[r2SCAN+rVV10] rubidium niobium oxide RbNbO3 [No. 217]: V/N = 13 Å³/atom [experiment: RbNbO3 (P-1): volume 17.24 Å³/atom (diffraction)]